First-principles data

At the PBEsol level, Hg2Ta2O7 pyrochlore shows a volume of 13.0 Å³/atom. According to PET-OMat-S (machine-learned potential), ordered NiGe0.5Si0.5 (space group Pmn21) has a volume of 12.9 Å³/atom. At the PET-OMat-S (machine-learned potential) level, InAl2Sb2As (space group P3m1) shows a volume of 30.0 Å³/atom. At the LDA level, Co3Au3Sn2 (space group R3m) (at 4 GPa) shows a volume of 15.8 Å³/atom. As measured, Sr2NI (R-3m) has a volume of 26.83 Å³/atom (diffraction). At the SevenNet-0 (machine-learned potential) level, Sr2NI (space group R-3m) shows a volume of 27.6 Å³/atom. At the PET-MAD-S 1.6 (machine-learned potential) level, NbV2Si6 (space group C2/m) shows a volume of 13.1 Å³/atom. According to PBEsol, RbCdI3 (space group P63mc) has a volume of 40.6 Å³/atom. According to PBE, LaScInN3 (space group Imm2) has a volume of 15.4 Å³/atom.